First-principles data

[hybrid DFT (HSE06)] CsSc2F7 in No. 65, F_i^0, 30-atom cell, from the pure elements (remark: doubtful: it includes the strain energy of another functional's geometry): ΔE_f = 0.71 eV
[r²SCAN+rVV10] Sr2Pb4I5Br7 in No. 6: hole conductivity effective mass (directional harmonic mean) = 2.863 mₑ, G_Hill = 6.79 GPa, Hill Young's modulus E_H = 17.65 GPa, frequency of the highest optical mode at Γ in the computed cell = 165.6 cm⁻¹, SrPb2Br6–SrPb2I6 mixing energy (R-3m endmembers as reference) = 7.762 meV atom⁻¹, Poisson's ratio from the Hill-averaged bulk and shear moduli = 0.299
[DFT (r2SCAN)] BaMgF4 in Cmc21, (010) surface, 21.9 Å film: theoretical minimum direct band gap = 7.619 eV [measured: bulk BaMgF4 (Cmc21): optical gap = 9.5 eV (absorption onset from transmission and excitation spectra)]
[MGGAC] YZn4Ga2 in Cmmm: electronic density of states near the Fermi level (within about 0.2 eV) = 0.281 states/eV per atom